{"formula": "YCo2H6", "sg": "Fm-3m", "xc": "PBEsol", "magnetic moment per atom [Bohr magnetons per atom]": 0.00}
{"formula": "BaMgTe2", "sg": "Pmc21", "xc": "r2SCAN+rVV10", "magnetic moment per atom [Bohr magnetons per atom]": 0.00}
{"formula": "monoclinic BiO(IO3)", "sg": "P2_1, monoclinic", "measured": "BiO(IO3) (Pca21): volume = 14.96 Å³/atom (296 K, diffraction)", "xc": "r2SCAN", "cell volume per atom [A^3/atom]": 16.8}
{"formula": "BiSeI", "sg": "C2/m", "measured": "BiSeI (SbSI type, Pnma): band gap = 1.32 eV", "xc": "r2SCAN+rVV10", "calculated Eg [eV]": 1.58}
{"formula": "Nb2Pt3Se8", "sg": "Pbam", "xc": "HSE06", "cell volume per atom [A^3/atom]": 23.4}
{"formula": "rhombohedral Y2Th2SbAs3", "sg": "R-3m, rhombohedral", "xc": "r2SCAN", "magnetic moment per atom [Bohr magnetons per atom]": 0.00}
{"formula": "rock-salt ScSe", "xc": "r2SCAN+rVV10", "mass density [g/cm^3]": 5.11, "formation energy ΔEcp relative to the most competing phases [meV atom⁻¹]": 33, "E_coh [eV per atom]": 5.29, "density of states at the Fermi energy [per eV per atom]": 0.59}
{"formula": "monoclinic BaSr2Br5Cl", "sg": "Pm, monoclinic", "case": "temperature: 300", "xc": "Boltzmann equation in PET-MAD, on a structure that the potential relaxed and DFT didn't", "average lattice thermal conductivity at 300 K from the Boltzmann transport equation with a machine-learned potential [W m⁻¹ K⁻¹]": 0.57, "largest eigenvalue of the κl tensor at 300 K (MLIP + BTE) [W m⁻¹ K⁻¹]": 0.62, "lattice thermal conductivity along the least conductive direction at 300 K (BTE, machine-learned potential) [W m⁻¹ K⁻¹]": 0.53, "lattice thermal conductivity anisotropy ratio κ_max/κ_min at 300 K (BTE, machine-learned potential)": 1.17, "mean phonon thermal conductivity κph at 300 K for isotopically pure material (Boltzmann transport, machine-learned force field) [W m⁻¹ K⁻¹]": 0.58, "mean frequency-normalised phonon linewidth at 300 K from MLIP-based Boltzmann transport [%]": 6.3}
{"formula": "orthorhombic Ho2Yb7O10", "sg": "Cmcm, orthorhombic", "xc": "r2SCAN", "remark": "4f moments left out", "magnetic moment per atom [Bohr magnetons per atom]": 0.00}
{"formula": "rhombohedral CdSnS2", "sg": "R-3m, rhombohedral", "xc": "r2SCAN", "cell volume per atom [A^3/atom]": 22.5}
{"formula": "rhombohedral CdZrO3", "sg": "R3c, rhombohedral", "xc": "r2SCAN+rVV10", "maximum eigenvalue of the hole effective-mass tensor [m0]": 4.53, "energy separation to the next band at the valence band maximum [eV]": 0.00, "minimum CB to CB+1 separation ΔE_min around the CBM [eV]": 1.50, "minimum splitting between the top two valence bands near the VBM [eV]": 0.00}
{"formula": "trigonal Cs2ZrAsF3", "sg": "P3m1, trigonal", "xc": "r2SCAN", "cell volume per atom [A^3/atom]": 27.9}